Simulation summary

| crystal | space group | case | method | result | observed |
|---|---|---|---|---|---|
| Be2LiBO4 | No. 82 | - | r²SCAN | modulus of elasticity in shear 140 GPa; E-modulus 344 GPa | - |
| Sc2SnS5 | C2/m | temperature: 300 | HSE | lattice thermal conductivity (LTC) along the highest-LTC direction, HSE06-BTE, 300 K 8.29 W/m·K; HSE06-BTE average κ_lat at 300 K with no isotope scattering 4.73 W/m·K; HSE06-BTE ratio of four-phonon to total scattering for heat-conducting modes at T = 300 K 7.4 %; mean free path above which phonons carry half of the heat at 300 K (Boltzmann transport, HSE06) 40.8 nm; 300 K lattice thermal conductivity (LTC) along a from the Peierls–Boltzmann equation using HSE06 1.95 W/m·K; lattice thermal conductivity along the b axis at 300 K from the Boltzmann transport equation with HSE06 8.29 W/m·K | - |
| stishovite (silica) | - | - | r²SCAN | calculated electronic band gap 6.51 eV | optical gap = 8.75 eV (single crystal, 290 K, optical absorption threshold) |
| Y2CF2 | No. 186 | temperature: 300, mass of: Y, mass: 175.0 | Boltzmann equation in r²SCAN, with Y's mass set to 175 | average lattice thermal conductivity at 300 K (BTE, r2SCAN) with the atomic mass of one element changed 5.14 W/m·K; maximum directional κL at 300 K from the r2SCAN phonon Boltzmann transport equation with one element's mass modified 6.78 W/m·K; r2SCAN BTE phonon thermal conductivity κph in the direction of poorest heat conduction at 300 K, with one element assigned a different mass 1.86 W/m·K; ratio of κph along the most conductive direction to that along the least conductive at 300 K with one element assigned a different mass (Boltzmann transport, r²SCAN meta-GGA) 3.65; orientationally averaged lattice thermal conductivity κl at 300 K with monoisotopic elements and mass substitution on one species (Peierls–Boltzmann equation, r2SCAN) 5.14 W/m·K; average frequency-normalised phonon broadening at 300 K from Boltzmann transport in r2SCAN with a modified mass for one element 2.54 % | - |
| CuNiDySi2 | No. 119 | - | r²SCAN | formation energy -0.76 eV/atom | - |
| GaInCd4As2S4 | No. 8 | (100) face | r²SCAN+rVV10 | specific surface energy 0.56 J m-2 | - |
| AlGaGeSiAs2 | No. 186 | - | r²SCAN+rVV10 | modulus of elasticity in shear 51 GPa; E-modulus 125 GPa | - |
| In3Zn2CdLi3As3P3 | No. 25 | - | DD-r²SCANH with spin-orbit coupling | DD-r2SCANH minimum direct gap minus fundamental gap 0.00 eV | - |